Computed values

Sr2TiPd3As4 [P-4m2, no. 115], neutral Ti antisite on the Pd site (Ti(Pd)) (5-fold site), 40-atom supercell, elemental reference states by r2SCAN → formation energy 0.74 eV
HfSn3S7Te [P3m1, no. 156], In atom occupying a Hf lattice site (In(Hf)), 1 in every 4 substituted by GAM (remark: doubtful: it includes the strain energy of another functional's geometry) → substitution energy 3.63 eV
YTlGeBr6(11-20) slab [P312, no. 149], film 7.2 angstroms in thickness by LDA (remark: doubtful: it includes the strain energy of another functional's geometry) → surface energy 0.21 J/m2
Ca6Si2SO [C2/m, no. 12] by r2SCAN → electron effective mass 0.26 m_e
Bi2SbGaTe6, As atom occupying a Te lattice site (As(Te)) (site 5 of 6) in a sheet, 1 in every 12 substituted by r2SCAN+SOC → calculated gap between filled and empty levels 0.000 eV
Sc2Se(100) slab [Pnma, no. 62], film 14.4 angstroms in thickness by r2SCAN → surface energy 0.92 J/m2
V2Mo2Ge3Si5 [Amm2], Zr substituting for V (next to 3 Ge and 7 Si), 1 in 6 by PET-OMat-S (machine-learned potential) → substitution energy 0.29 eV
Fe2PtB2 [P4/mbm] by PBEsol → volume 9.5 Å³/atom
Ta2PdS6 [C2/m], V substituting for Ta, 16.7% V by HSE06+D3(BJ) (remark: doubtful: the average over energy may be far from the value at the Fermi level itself, and can even change the other way) → density of states within about 0.4 eV of the Fermi level 0.071 states/eV per atom
Ta4AlGe [I422, no. 97], neutral Ta antisite on the Ge site (Ta(Ge)), 24-atom supercell, elemental reference states by PBEsol → formation energy 3.49 eV
Ir3Zn [P-6m2, no. 187], neutral vacancy on the Ir sublattice (V(Ir)) (next to 9 Ir and 3 Zn), supercell size: 36 atoms, chemical potential limit: Ir-rich by r2SCAN → formation energy 1.61 eV
Ba3CaIr2O9 [P-3m1, no. 164], neutral vacancy on the O sublattice (V(O)) (next to 1 Ir), 30-atom supercell, elemental reference states by r2SCAN → formation energy 3.36 eV
ZrNbW2N4 [P-6m2, no. 187], neutral W antisite on the Nb site (W(Nb)), 32 atoms/cell by r2SCAN+SOC → density of states within about 0.4 eV of the Fermi level 0.308 states/eV per atom
ZrPtIn5 [P4/mmm], neutral In interstitial, 28-atom cell, from the pure elements by PBEsol → formation energy 2.05 eV
IrPt2(10-10) slab [P-3m1, no. 164], film 21.5 angstroms in thickness by HSE06 → work function 5.55 eV
Fe2CoPt [P-6m2, no. 187], Al atom occupying a Pt lattice site (Al(Pt)), 25% Al-doped by PBEsol → density of states within about 0.4 eV of the Fermi level 1.175 states/eV per atom, spin polarisation near the Fermi level -40.57 %, net spin moment of the cell 27.25 μB, largest spin moment on one atom 2.538 μB
Rb2K2CdP2(11-20) slab [R-3m, no. 166], film 11.6 angstroms in thickness by PBEsol → ionization potential 2.64 eV
Bi2Se3 (bismuth triselenide) [P21/m, no. 11], (100) surface, film 7.2 angstroms in thickness by HSE06 → calculated band gap 1.68 eV [observed: bulk Bi2Se3 (quintuple-layer structure, R-3m): band gap 0.3 eV (ARPES)]
Ta3Ru4Cu [Pmmm, no. 47], neutral vacancy on the Ru sublattice (V(Ru)) (next to 6 Ru and 8 Ta), 32-atom supercell, elemental reference states by PET-OMAD-S (machine-learned potential) → formation energy 2.06 eV
Sr3PbCu2O4F4 [Amm2, no. 38] by SevenNet-l3i5 (machine-learned potential) → volume 15.0 Å³/atom
Cs2RuO2Cl4 [I4/mmm, no. 139] by PBEsol → calculated smallest direct gap 1.343 eV
Au2SnSb(11-20) slab [R-3m, no. 166], film 6.1 angstroms in thickness by r2SCAN+SOC → density of states within about 0.2 eV of the Fermi level 0.495 states/eV per atom
Mg5Ag6Pb [C2/m, no. 12] by r2SCAN → calculated band gap 0.00 eV
CsLaTe2(11-20) slab [R3m, no. 160], film 4.7 angstroms in thickness by PBEsol → surface energy 0.34 J/m2